{"compound": "ordered InP0.25As0.75", "space_group": "Pmm2, #25", "method": "DFT-r2SCAN", "bulk modulus K [GPa]": 61}
{"compound": "TlGaSb2", "space_group": "P-4m2", "method": "DFT-PBEsol", "bulk modulus K [GPa]": 43}
{"compound": "GaAl2BNAs3", "space_group": "Amm2, #38", "method": "SevenNet-0 (machine-learned potential)", "bulk modulus K [GPa]": 76}
{"compound": "MnCu3", "space_group": "Pmmm, #47", "method": "MACE-MPA-0 (machine-learned potential)", "remark": "not the ground state", "bulk modulus K [GPa]": 126}
{"compound": "RuCoNiSi6", "space_group": "P3m1", "method": "PET-OMat-S (machine-learned potential)", "bulk modulus K [GPa]": 151}
{"compound": "In3Al3P5As", "space_group": "Pmm2", "method": "GFN1-xTB (tight binding)", "bulk modulus K [GPa]": 68}
{"compound": "Bi2VBa", "space_group": "I4/mmm, #139", "method": "SevenNet-l3i5 (machine-learned potential)", "bulk modulus K [GPa]": 36}
{"compound": "PdIrGeSi", "space_group": "Pmn21, #31", "method": "PET-OMat-S (machine-learned potential)", "bulk modulus K [GPa]": 167}
{"compound": "HfC (hafnium(IV) carbide)", "space_group": "Fm-3m, #225", "system": "at the lattice parameters of TaC", "method": "DFT-PBEsol", "bulk modulus K [GPa]": 395, "experimental value": "unstrained HfC (Fm-3m): bulk modulus 242 GPa (room-temperature experiment of Brown et al. 1966)"}
{"compound": "VBr2 (vanadium dibromide)", "space_group": "P-3m1, #164", "method": "DFT (LDA)", "remark": "not the ground state", "bulk modulus K [GPa]": 30, "experimental value": "bulk modulus 23.9 GPa"}
{"compound": "CoAgSi2", "space_group": "Pmc21", "method": "MACE-MPA-0 (machine-learned potential)", "remark": "doubtful: it relaxed to a cell whose proportions differ from the given one's by over 8%", "bulk modulus K [GPa]": 119}
{"compound": "ordered Sn0.25Ge0.25Si0.5O2", "space_group": "P2/m, #10", "method": "SevenNet-0 (machine-learned potential)", "bulk modulus K [GPa]": 246}
{"compound": "MgAgAs-type SnAuSc", "method": "PET-OMAD-S (machine-learned potential)", "bulk modulus K [GPa]": 94}
{"compound": "TiN (titanium(III) nitride)", "space_group": "Fm-3m, #225", "system": "at the lattice parameters of ZrN", "method": "MACE-MPA-0 (machine-learned potential)", "bulk modulus K [GPa]": 93, "experimental value": "unstrained TiN (cubic, Fm-3m): bulk modulus 325 GPa"}
{"compound": "SiC7", "space_group": "P-43m", "method": "DFT-PBEsol", "bulk modulus K [GPa]": 349}
{"compound": "NiAgAsBr", "space_group": "R3m, #160", "method": "PET-OMat-S (machine-learned potential)", "bulk modulus K [GPa]": 55}